{"compound": "Sr2Pt4Si3", "space_group": "I-4m2", "system": "-2% (100) biaxial strain", "method": "r2SCAN-L", "calculated band gap E_g [eV]": 0.00}
{"compound": "Zn3In2Se6", "space_group": "R3", "method": "HSE12", "calculated band gap E_g [eV]": 2.22}
{"compound": "Ti2NbMoSi4", "space_group": "Pmmm", "method": "HSE06", "calculated band gap E_g [eV]": 0.00}
{"compound": "Mg2CdZn2O5", "space_group": "I-4m2", "method": "PBEsol", "calculated band gap E_g [eV]": 1.05}
{"compound": "Ba4SbTe2I", "space_group": "Cmme", "method": "PBEsol", "remark": "doubtful: it relaxed to a cell whose proportions differ from the given one's by over 8%", "calculated band gap E_g [eV]": 0.24}
{"compound": "C5H6N2O4", "space_group": "P-1", "system": "under an applied pressure of 6 GPa", "method": "LC-ωPBE", "calculated band gap E_g [eV]": 10.24}
{"compound": "Ti5Te4", "space_group": "I4/m", "method": "PBEsol", "calculated band gap E_g [eV]": 0.00}
{"compound": "Gd3Cd7", "space_group": "Cmmm", "method": "HSE06", "calculated band gap E_g [eV]": 0.00}
{"compound": "BaHgZn2", "space_group": "R3m", "system": "keeping the BaMgZn2 lattice", "method": "OFR2", "calculated band gap E_g [eV]": 0.00}
{"compound": "Ga6AlPSb6", "space_group": "Imm2", "system": "-2% (001) biaxial strain", "method": "HSE06", "calculated band gap E_g [eV]": 0.96}
{"compound": "Hg5Mg2Te7", "space_group": "R-3m", "method": "BEEF-vdW", "calculated band gap E_g [eV]": 0.00}
{"compound": "VS2", "space_group": "P63mc", "method": "HSE06+D3(BJ)", "calculated band gap E_g [eV]": 0.00}
{"compound": "AgCuCd4", "space_group": "C2/m", "system": "keeping the AgCuZn4 lattice", "method": "HISS", "calculated band gap E_g [eV]": 0.00}
{"compound": "NaInHfF6", "space_group": "P312", "system": "+1% (10-10) biaxial strain", "method": "HSE06", "calculated band gap E_g [eV]": 5.62}
{"compound": "Sc2BiS", "space_group": "R-3m", "method": "HSE06", "calculated band gap E_g [eV]": 0.00}
{"compound": "TiS3", "space_group": "P21/m", "system": "[100], [010] shear strain component = +5.4%", "method": "HSE06+D3", "calculated band gap E_g [eV]": 0.86, "lab value": "unstrained TiS3 (P21/m): band gap = 1.07 eV (optical absorption)"}
{"compound": "ZrNbCN", "space_group": "Pmma", "system": "-0.5% (001) biaxial strain", "method": "PBEsol", "calculated band gap E_g [eV]": 0.00}
{"compound": "RhC6N6H3", "space_group": "P-31m", "system": "-2.4% (0001) biaxial strain", "method": "HSE06", "calculated band gap E_g [eV]": 7.11}
{"compound": "C3H20N4O10", "space_group": "Fmm2", "system": "under an applied pressure of 3 GPa", "method": "HSE06+D3(BJ)", "calculated band gap E_g [eV]": 7.05}
{"compound": "Mn2Pt3Zn", "space_group": "P-3m1", "system": "keeping the Mn2Co3Zn lattice", "method": "PBEsol", "calculated band gap E_g [eV]": 0.00}
{"compound": "InGa2TeSe2", "space_group": "P3m1", "system": "-1% (0001) biaxial strain", "method": "GW (G0W0@HSE06)", "calculated band gap E_g [eV]": 1.48}
{"compound": "V2Nb3MoC4", "space_group": "P3m1", "method": "PBEsol", "calculated band gap E_g [eV]": 0.00}
{"compound": "Hg3Zn5S6Se2", "space_group": "P3m1", "system": "+1.6% (0001) biaxial strain", "method": "r2SCANh", "calculated band gap E_g [eV]": 0.85}
{"compound": "TaMo3Se8", "space_group": "P-6m2", "system": "+0.8% (0001) biaxial strain", "method": "LDA+SOC", "calculated band gap E_g [eV]": 0.00}